Computed values

DFT-HSE06 run on PbS in Amm2, +0.5% biaxial strain in the (001) plane finished: mean atomic volume = 33 Å^3/atom; vs expt.: unstrained PbS (Fm-3m): volume 26.15 Å³/atom (diffraction)
DFT-r2SCAN run on Cu₂SrO₂ in I4₁/amd, +1.5% (100) biaxial strain finished: average electron effective mass = 1.29 m₀
PET-OMat-S (machine-learned potential) run on ZnNiRhHf in I-4m2 finished: formation energy = -0.6 eV per atom
DFT-PBEsol run on PbFeRuZr in F-43m finished: mean atomic volume = 16 Å^3/atom